trigonal LuHBrI (P3m1)
functional: r2SCAN+D3(BJ)
unit-cell parameter a: 3.820 Å
c: 29.39 Å
density ρ: 6.846 g cm⁻³
mean NN distance: 2.581 Å

tetragonal Pb2SnSTe2 (I4/mmm), at p = 3 GPa
functional: hybrid DFT (HSE06)
unit-cell parameter a: 4.396 Å
c: 18.46 Å
density ρ: 7.637 g cm⁻³
mean NN distance: 2.990 Å
shortest Pb nearest-neighbour distance: 2.877 Å
maximum distance from Pb to its first-shell neighbors: 3.250 Å

triclinic C10H4Cl2N2S (P-1), at p = 6 GPa
functional: HSE06+D3
unit-cell parameter a: 6.106 Å
cell length b: 8.140 Å
c: 8.911 Å
density ρ: 2.185 g cm⁻³
mean NN distance: 1.275 Å
shortest H nearest-neighbour distance: 1.077 Å
lab value: C10H4Cl2N2S (P-1): a = 6.888, b = 8.696, c = 9.612 Å (single crystal, 299 K, single-crystal diffraction, on the paper's own axes)

Bi2Si3O9 (P63/m), at 4 GPa
functional: DFT (r2SCAN)
unit-cell parameter a: 6.738 Å
c: 9.280 Å
density ρ: 5.882 g cm⁻³
mean NN distance: 1.687 Å
shortest O nearest-neighbour distance: 1.604 Å
maximum distance from O to its first-shell neighbors: 1.647 Å